DFT results

Experiment gives KCaF3 (Pnma) a band gap of 10.86 eV. cubic perovskite potassium calcium fluoride was studied in PBE0@PBE, where its calculated band gap E_g equals 9.2 eV.
trigonal Pb₃SSe₂ (P-3m1) was studied in HSE06@PBE, where its calculated band gap E_g equals 0.6 eV.
Within HSEsol, monoclinic ordered SnS₀.₂₅Se₀.₂₅Te₀.₅ (P2/m) (remark: doubtful: the step to a band edge, which was taken from another method's bands, may not hold here) is found to have a calculated band gap E_g of 0.0 eV.
rhombohedral Li₂CuMn₃O₈ (R3m) was studied in vdW-DF-cx, where its calculated band gap E_g equals 0.0 eV.
Within HSE06@PBE, CdZnTe2 (I-42d) is found to have a calculated band gap E_g of 1.6 eV.
Within GW (G₀W₀@PBE), tetragonal YTaN₂F₂ (P-4m2) is found to have a calculated band gap E_g of 3.2 eV.
When PtSb2 (Pa-3) is measured, the band gap is 0.1 eV. pyrite-type platinum diantimonide (Pa-3) was studied in HSE03, where its calculated band gap E_g equals 0.0 eV.
hexagonal ScGa₂AlO₆ (P-6m2) was studied in HSE, where its calculated band gap E_g equals 4.4 eV.
Within GGA-PBEsol, trigonal TaZr₂C₂N (P3m1) (at the lattice parameters of HfZr₂C₂N) is found to have a calculated band gap E_g of 0.0 eV.
When GeP (C2/m) is measured, the band gap is 0.9 eV. monoclinic germanium phosphide (C2/m) was studied in HSE, where its calculated band gap E_g equals 1.0 eV.
Experimentally, unstrained LiCdP (half-Heusler, F-43m) has a band gap of 1.3 eV. Within HSE06@PBE, cubic LiCdP (F-43m) (at the lattice parameters of LiZnP) is found to have a calculated band gap E_g of 1.7 eV.
trigonal ordered Ge₀.₁₂₅Si₀.₈₇₅C (P3m1) was studied in B3LYP, where its calculated band gap E_g equals 3.1 eV.
monoclinic La₂Pd₂ZnSn (Pc) ((100) plane strained biaxially by -1.2%) was studied in RPBE, where its calculated band gap E_g equals 0.0 eV.
Within HSE06@PBE, trigonal ordered MgS₀.₈₇₅Se₀.₁₂₅ (P3m1) (-1% strain applied along the [0001] axis) is found to have a calculated band gap E_g of 3.8 eV.
tetragonal mercurous fluoride (I4/mmm) was studied in r2SCAN+D3(BJ) (remark: doubtful), where its calculated band gap E_g equals 1.5 eV.
double perovskite barium iron molybdate (Fm-3m) (+1.5% strain applied along the [111] axis) was studied in SCAN, where its calculated band gap E_g equals 0.0 eV.